First-principles data

According to r2SCAN meta-GGA, TaNbCo2Si2 [P-4m2, tetragonal] ((001) biaxial strain, ε = -1.5%) has a lattice parameter a of 3.897 angstrom, a cell parameter along the c axis of 5.658 angstrom, a calculated density of 8.655 g/cm3, a mean NN distance of 2.408 angstrom, a smallest first-neighbour distance of tantalum of 2.409 angstrom and a maximum distance from Ta to its first-shell neighbors of 2.409 angstrom. According to r2SCAN meta-GGA, In3AlP2Sb2 [Cmm2, orthorhombic] (using the In3AlP2As2 cell parameters) has a mean NN distance of 2.455 angstrom and a mean bond length between the Sb site and its 4 nearest neighbours of 2.650 angstrom. According to r²SCAN+D3(BJ)-ATM, MgSiO3 [R32] has a direction-averaged hole mass mh (harmonic mean) of 2.794 mₑ. At the PBEsol+D3(BJ) level, BaMg2SbBi [P3m1, trigonal] shows a CBM effective mass of 0.30 mₑ. According to DD-RSH-CAM, LaGaCO [R-3m] has a theoretical min. direct gap of 1.627 eV. At the PET-OMat-S (machine-learned potential) level, SrMg2PtZn [I4mm, tetragonal] shows a second-order elastic constant C44 of 23.85 GPa, a Poisson's ratio (Voigt–Reuss–Hill average) of 0.313, a longitudinal sound velocity vl (polycrystalline) of 3.576 km/s, an aggregate shear-wave velocity VS of 1.867 km/s and an elastic Debye temperature θD of 217.9 K. At the HSE06 hybrid DFT level, YbNi2Si2 [I4/mmm] (-1.5% biaxial strain in the (100) plane) shows a theoretical band-gap energy of 0.00 eV. According to DFT (PBEsol), InGaN2 [R3m, rhombohedral] ((0001) biaxial strain, ε = -1%) has a ΔE vs. the undeformed cell of 3.028 meV/atom and an average in-plane stress (σxx + σyy)/2 (tensile > 0) of -3.237 GPa. At the HSE06 hybrid DFT level, Ni5InTe [P4/mmm, tetragonal] shows a lowest Γ-point phonon frequency excluding acoustic modes (imaginary reported as negative) of 99.87 cm-1. At the DFT (PBEsol) level, Sr2FeNbO6 [Fm-3m, cubic] (remark: not the ground state) shows a DOS within ~0.4 eV of EF of 0.299 states/eV per atom and a largest local magnetic moment (spin contribution) of 3.409 Bohr magnetons. At the HSE06 hybrid DFT level, NaScAg2Cl6 [R3, rhombohedral] shows a theoretical band-gap energy of 4.53 eV. At the r2SCAN meta-GGA level, Hf5NbAu2 [P-4m2, tetragonal] shows a calculated density of 14.55 g/cm3, a mean NN distance of 2.766 angstrom, a lattice parameter a of 5.421 angstrom, a cell parameter along the c axis of 5.355 angstrom, a mean bond length at the Nb site for 14-fold coordination of 3.135 angstrom and a mean bond length at the Hf site for 14-fold coordination of 3.138 angstrom. Experimentally, Te2O3F2 (P-1) has a = 5.153, b = 6.257, c = 6.888 Å (single crystal, single-crystal X-ray diffraction, on the paper's own axes). At the r²SCAN+D3(BJ) level, Te2O3F2 [P-1] (+1% biaxial strain in the (001) plane) shows a lattice parameter a of 5.160 angstrom, a b lattice parameter of 6.304 angstrom, a cell parameter along the c axis of 6.827 angstrom, a calculated density of 5.537 g/cm3, a mean NN distance of 1.915 angstrom and a smallest first-neighbour distance of oxygen of 1.884 angstrom. At the HSE06 hybrid DFT level, InGa4N5 [I-4m2, tetragonal] shows a CBM effective mass of 0.17 mₑ. At the HSE06 hybrid DFT level, InZn5 [P4/mmm, tetragonal] shows a mean atomic volume of 17.2 A^3/atom. At the SevenNet-l3i5 (machine-learned potential) level, Co2RhNi3Cd6 [Immm, orthorhombic] shows a Voigt–Reuss–Hill shear modulus of 23.46 GPa, an E_VRH of 66.33 GPa, a Poisson's ratio (Voigt–Reuss–Hill average) of 0.414, a longitudinal sound velocity vl (polycrystalline) of 4.117 km/s, an aggregate shear-wave velocity VS of 1.577 km/s and an elastic Debye temperature θD of 212.6 K. According to r2SCAN meta-GGA, RhAl6Ge2 [P-62m, hexagonal] has a ΔHf of -0.25 eV per atom. At the PET-OMAD-S (machine-learned potential) level, Mg3Hg2ZnS6 [P3m1, trigonal] (using the Cd3Hg2ZnS6 cell parameters) shows a lowest Γ-point phonon frequency excluding acoustic modes (imaginary reported as negative) of 23.81 cm-1. At the r2SCAN meta-GGA level, TiIrZnAl [F-43m, cubic] (-1% strain applied along the [111] axis) shows a lattice parameter a of 6.109 angstrom, a calculated density of 9.688 g/cm3, a mean NN distance of 2.619 angstrom, a smallest first-neighbour distance of aluminum of 2.617 angstrom, a maximum distance from Al to its first-shell neighbors of 2.654 angstrom and an average Poisson strain of 0.230 %. According to PBEsol+DMFT, Pb2HfNbO6 [R3m, rhombohedral] has a max. long-lived d moment (PM state) of 0.477 Bohr magnetons, a maximum instantaneous local moment of a d shell of 1.482 Bohr magnetons and a quasi-particle mass in units of the bare band mass of 1.477. At the MACE-MPA-0 (machine-learned potential) level, Ag3CuAl4 [P4/mmm, tetragonal] shows a Voigt–Reuss–Hill shear modulus of 18.20 GPa, an E_VRH of 51.06 GPa, a second-order elastic constant C11 of 123.9 GPa, a second-order elastic constant C12 of 70.88 GPa, a second-order elastic constant C13 of 74.59 GPa and a second-order elastic constant C33 of 100.9 GPa. At the rVV10 level, BaBi2Te4 [R-3m, rhombohedral] shows a lowest Γ-point phonon frequency excluding acoustic modes (imaginary reported as negative) of 25.74 cm-1. At the r²SCAN+SOC level, TaW2ReP4 [P-6m2] shows a ΔHf of -0.47 eV per atom. At the HSE12s+SOC level, In2BBi3 [Cm, monoclinic] shows a theoretical band-gap energy of 0.00 eV. According to PBEsol+DMFT, Ti6CN5 [P-6m2, hexagonal] has a theoretical band-gap energy of 0.00 eV. At the HSE06 hybrid DFT level, ScZrO [P4/nmm] shows an incompressibility of 133 GPa. At the HSE06 hybrid DFT level, Ta2CrIr [P4/mmm] (-2.4% biaxial strain in the (001) plane) shows a mean atomic volume of 14.9 A^3/atom. At the SOGGA level, Sc6TeS12 [R-3, rhombohedral] shows a mean atomic volume of 20.0 A^3/atom. According to DFT-LDA, BaSrZr2O6 [Imm2, orthorhombic] (remark: doubtful) has a direction-averaged hole mass mh (harmonic mean) of 2.515 mₑ. At the r2SCAN meta-GGA level, PoAlGaSe4 [I-4] (remark: without LO-TO splitting) shows a highest optical phonon frequency at Γ of 384 cm-1. At the r2SCAN meta-GGA level, LiBaTlSb2 [I-4m2, tetragonal] shows a calculated density of 6.317 g/cm3, a mean NN distance of 3.152 angstrom, a lattice parameter a of 4.696 angstrom and a mean bond length between the Tl site and its 8 nearest neighbours of 3.168 angstrom. According to PET-OMat-S (machine-learned potential), CaFe2Si2 [I4/mmm] (remark: doubtful: it relaxed to a cell whose proportions differ from the given one's by over 8%; without LO-TO splitting) has a highest optical phonon frequency at Γ of 394 cm-1.